* antifluorite Mg2Si: hybrid DFT (HSE06) volume 21.1 Å³/atom [experimental value: volume 21.34 Å³/atom (diffraction)]
* orthorhombic Sc5Pd2As (scandium palladium arsenide) (space group Fmmm), neutral As-site vacancy, relative to the pure elements, supercell of 32 atoms: PET-OMAD-S (machine-learned potential) formation energy 4.07 eV
* NpAu2Si2 (space group I4/mmm), neutral Si-on-Au antisite, 25-atom cell, from the pure elements: DFT (PBEsol) formation energy 0.98 eV
* rhombohedral Sc6AlN7 (scandium aluminum nitride) (space group R-3), C-for-N substitution (next to 6 Sc), 1 out of 14: hybrid DFT (HSE06) calculated widest gap near the Fermi level 0.689 eV, calculated gap between filled and empty levels 0.000 eV
* cubic Ta-Rh-Cu compound TaRhCu4 (space group F-43m): r²SCAN-L density of states within about 0.4 eV of the Fermi level 0.404 states/eV per atom
* Pt2CuZn (space group P4/mmm), Ga substituting for Zn, 1 in 8: r²SCAN+SOC (remark: doubtful: the average over energy may be far from the value at the Fermi level itself, and can even change the other way) density of states within about 0.4 eV of the Fermi level 0.473 states/eV per atom
* Sc3Ru2Pt, (101) film, about 12 Å thick ({310} on the underlying cubic axes), with Co for the outermost Ru: DFT (PBEsol) magnetic moment 0.06 μB/atom
* zircon-type ScAsO4 (space group I41/amd), (110) surface, 9.5 Å film: DFT (LDA) electron affinity 4.67 eV
* tetragonal Mg-Pd-Al compound Mg3Pd12Al (space group P4/mmm), neutral Pd-site vacancy (site 2 of 5), relative to the pure elements, supercell of 32 atoms: PET-OMat-S (machine-learned potential) formation energy 0.93 eV
* monoclinic MoReS3Se (space group P2/m), ultrathin sheet, number of layers: 3: rev-vdW-DF2 density of states within about 0.2 eV of the Fermi level 0.506 states/eV per atom
* tetragonal CdSn4Te5 (cadmium tin telluride) (space group I4/mmm), neutral Te-site vacancy (next to 1 Cd and 5 Sn), 50 atoms/cell: DFT (r2SCAN) mean outward shift of the defect site's first shell of neighbours -0.097 Å, largest shift of a host atom 0.614 Å
* monoclinic Al6N4AsP (space group Cm): MACE-MPA-0 (machine-learned potential) formation energy -1.00 eV/atom
* monoclinic ordered Rb0.5K0.5BiO2 (space group C2), (100) slab, 9.8 Å slab: hybrid DFT (HSE06) mean distance to the nearest neighbour 2.220 Å, distance between the film's outermost nuclei 8.793 Å, shortest distance between two atoms 2.043 Å
* tetragonal Rb2VF4 (rubidium vanadium fluoride) (space group I4/mmm): TM largest spin moment on one atom 0.890 μB
* tetragonal Pt-Au-Ag-Zn compound PtAuAgZn (space group P4mm): PET-MAD-S 1.6 (machine-learned potential) elastic constant C44 45.13 GPa, Poisson's ratio (Hill average) 0.362, longitudinal speed of sound in a polycrystal 3.452 km/s, transverse speed of sound in a polycrystal 1.603 km/s, elastic Debye temperature 213.4 K
* hexagonal Y-Rh-Zn compound YRh2Zn3 (space group P6/mmm), neutral Y-site vacancy, relative to the pure elements, supercell of 36 atoms: PET-OMAD-S (machine-learned potential) formation energy 4.15 eV